When HfGeTe4 (Cmc21) is measured, the volume is 29.03 Å³/atom (290 K, diffraction).
Q: What does rev-vdW-DF2 give for HfGeTe4 (Cmc21)?
A: The mean atomic volume is 30.3 Å³ per atom.

Q: What does r2SCAN+D3(BJ) give for Bi$_{2}$Sb$_{4}$SeTe$_{8}$ (Cm, monoclinic)?
A: The mean atomic volume is 32.8 Å³ per atom.

In experiments on unstrained TiO2 (anatase, I41/amd), the electron mass is 1 m_e (approximate).
Task: estimate the optB88-vdW result for titanium dioxide-II (Pbcn, orthorhombic) (under uniaxial strain of +1.6% in the [001] direction) (remark: doubtful: the differences between the cells may be largely numerical noise or rounding).
Answer: average electron effective mass 1.99 m_0

Q: What does DFT-r2SCAN give for AgNi$_{2}$Sn (Fm$\bar{3}$m, cubic)?
A: The ΔE$_{f}$ is -0.01 eV per atom.

Task: estimate the r2SCAN+SOC result for an ultrathin sheet of SSeW (biaxial in-plane strain ε = -2%).
Answer: E$_{strained}$ − E$_{unstrained}$ 13.82 meV/atom and avg. in-plane σ$_{2D}$ (tension > 0) -3.752 N/m

Experiment gives MnPd3 (tetragonal, I4/mmm) an ordered moment of 4.1 μB (for Mn, 77 K).
Task: estimate the DFT-PBE result for L12 MnPd$_{3}$ (Pm$\bar{3}$m, cubic).
Answer: C$_{12}$ 128.6 GPa, C$_{44}$ 83.53 GPa, max. atomic spin moment m$_{s}$ 3.926 μ_B, Poisson's ratio (Hill) 0.331, longitudinal wave velocity of the polycrystalline aggregate 4.698 km/s and polycrystalline shear wave velocity 2.364 km/s

Q: What does PET-OMat-S (machine-learned potential) give for Ge$_{2}$Si$_{7}$Sn (R3m, rhombohedral) (remark: without LO-TO splitting)?
A: The highest Γ-point phonon frequency is 463 cm⁻¹.

Task: estimate the DFT-PBEsol result for Ag$_{2}$NbO$_{6}$Ta (R$\bar{3}$, rhombohedral).
Answer: directional harmonic mean hole mass ⟨1/m$_{h}$*⟩⁻¹ 1.684 m_0

Task: estimate the DFT (LDA) result for SnSi2O6 (C2) (on the lattice of GeSi2O6).
Answer: average electron effective mass 0.51 m_0

Q: What does rev-vdW-DF2 give for Se$_{4}$SnW (P2/m, monoclinic) (under 2 GPa pressure)?
A: The mean atomic volume is 22.8 Å³ per atom.

Task: estimate the PET-OMat-S (machine-learned potential) result for Al$_{3}$CNi$_{9}$ (P4/mmm, tetragonal) (under biaxial strain of +2.4% in the (001) plane).
Answer: mean atomic volume 11.2 Å³ per atom

Task: estimate the rSCAN result for LuNO$_{2}$Zr (Pmma, orthorhombic) (remark: doubtful: it includes the strain energy of another functional's geometry).
Answer: ΔE$_{f}$ -2.63 eV per atom

Task: estimate the DFT-PBE result for Pb$_{3}$S$_{2}$Se (Cmmm, orthorhombic).
Answer: average electron effective mass 0.16 m_0

Task: estimate the GFN1-xTB (tight binding) result for In₂GaAlN₄ (#8) (+2% biaxial strain in the (001) plane, other dimensions held).
Answer: E$_{strained}$ − E$_{unstrained}$ 6.968 meV/atom and mean in-plane stress (negative in compression) 3.613 GPa

Task: estimate the DFT-r2SCAN result for PbRh (P6$_{3}$/mmc, hexagonal) (lattice fixed to that of RhSn).
Answer: lowest optical phonon frequency at Γ (imaginary shown as negative) 122.7 cm⁻¹

When Si3N4 (amorphous) is measured, the electron mass is 0.5 m_e (film, approximate value).
Task: estimate the DFT-r2SCAN result for gamma-silicon nitride (Fd$\bar{3}$m, cubic).
Answer: average electron effective mass 0.38 m_0